Calculated properties

TmPO4 (space group I41/amd)
functional: PBE+D3
elastic constant C33: 374 GPa
elastic constant C44: 81.4 GPa
elastic constant C66: 21.2 GPa
experiment: C44 67 GPa (zircon, earlier measurement), C66 16 GPa (zircon, earlier measurement)

F4Sn (space group I4/mmm, no. 139)
functional: vdW-DF2
volume: 14.2 Å³ per atom
experiment: volume 13.01 Å³/atom (diffraction)

hexagonal WC (space group P-6m2)
functional: rev-vdW-DF2
formation energy: -0.22 eV per atom
experiment: formation enthalpy -9.1 kcal/mol (hexagonal)

BaMn2As2 (space group I4/mmm)
functional: HSEsol
lattice constant a: 4.164 Å
lattice constant c: 13.359 Å
experiment: a = 4.169, c = 13.473 Å (tetragonal ThCr2Si2-type, single crystal, 293 K, single-crystal x-ray diffraction)

LiMgVO4 (space group Cmcm)
functional: r²SCAN+rVV10
cohesive energy: 5.59 eV per atom

Al3LiN4Sr (space group P-1, no. 2)
functional: hybrid DFT (HSE06)
lattice constant a: 5.827 Å
lattice constant b: 7.462 Å
lattice constant c: 9.898 Å

Cs2Hg3I8 (space group Cm)
functional: DFT (r2SCAN)
lattice constant a: 7.516 Å
lattice constant b: 22.346 Å
lattice constant c: 7.921 Å
cell angle β: 109.52 degrees

GeIr (space group Pnma, no. 62)
functional: optB86b-vdW
volume: 15.8 Å³ per atom
experiment: volume 15.37 Å³/atom (diffraction)

defect chalcopyrite HgIn2Se4
functional: DFT-PBE
formation energy: -0.47 eV per atom

orthorhombic Cl2Pb
functional: rVV10
formation energy: -1.39 eV per atom
experiment: formation enthalpy -359.1 kJ/mol (C23, 298 K)

fluorite-type LaH2 (space group Fm-3m)
functional: optB88-vdW
volume: 15.0 Å³ per atom
experiment: volume 15.00 Å³/atom (diffraction)

Cs2AgBiBr6 (space group Fm-3m)
functional: vdW-DF3-opt2
lattice constant a: 11.248 Å
experiment: a = 11.278 Å (cubic double perovskite, 300 K, neutron powder diffraction)

wolframite-type MnMoO4
functional: revPBE
volume: 11.8 Å³ per atom
experiment: MnMoO4 (C2/m): volume 14.23 Å³/atom (diffraction)

EuO3Ti (space group Pm-3m, no. 221)
functional: optB86b-vdW
volume: 11.8 Å³ per atom
experiment: volume 11.91 Å³/atom (diffraction)

Th3P4-type Nd3Te4
functional: r²SCAN+rVV10, corrected for spin-orbit coupling
formation energy: -1.68 eV per atom

LuNi2B2C (space group I4/mmm)
functional: vdW-DF2
lattice constant a: 3.551 Å
lattice constant c: 10.676 Å
experiment: a = 3.464, c = 10.631 Å (diffraction)